Simulation summary

At the r²SCAN level, TlCaCl3 in Pm-3m shows a total magnetic moment per atom of 0.00 μB per atom.

According to HSE06, GaVO4 in I-4 has a calculated bandgap of 4.99 eV.

At the r²SCAN level, LaMnSiN3 in C2/m shows a ρ_calc of 5.05 g/cm³, a decomposition energy ΔEd (compound minus competing phases) of 224 meV/atom and a cohesive energy Ec of 5.43 eV/atom.

According to r2SCAN+rVV10, TaO2F in Pmma has a volume of 14.9 Å³ per atom.

According to r2SCAN+rVV10, CsAlTi2O6 in C2/m has a ρ_calc of 4.23 g/cm³, a decomposition energy ΔEd (compound minus competing phases) of -1 meV/atom and a cohesive energy Ec of 6.35 eV/atom.

According to an independent-particle absorption spectrum (r2SCAN, shifted to HSE06's gap), HgO in P42/ncm (gap: HSE06, wavelength: 589, thickness: 500) has a calculated energy of the absorption threshold above the fundamental gap of 0.99 eV, a polarization anisotropy of the absorption onset of 0.49 eV, an absorption coefficient at 589 nm of 0.00 per μm, a theoretical maximum solar cell efficiency for a film 500 nm thick of 3.9 %, an index of refraction n for 589 nm light of 2.37 and a 589 nm birefringence of 0.050. Experiment gives HgO (montroydite, Pnma) a size of the birefringence of 0.28 (at 671 nm, greatest minus least index, Li light). Experiment gives HgO (phase not stated) a refractive index of 2.37 (at 589 nm, lower of two listed values).

According to r2SCAN+U, 1:2 ordered perovskite Ba3CoTa2O9 (remark: the magnetic order is undecided) has a total magnetic moment per atom of 0.00 μB per atom. In experiments on Ba3CoTa2O9 (P-3m1), the saturation moment per atom is 0.1033 μB (hexagonal (trigonal) triple perovskite, powder, 2.1 K, magnetisation isotherm).

According to r²SCAN, BaNbF7 in R3 has a ρ_calc of 4.87 g/cm³ and a cohesive energy Ec of 5.36 eV/atom.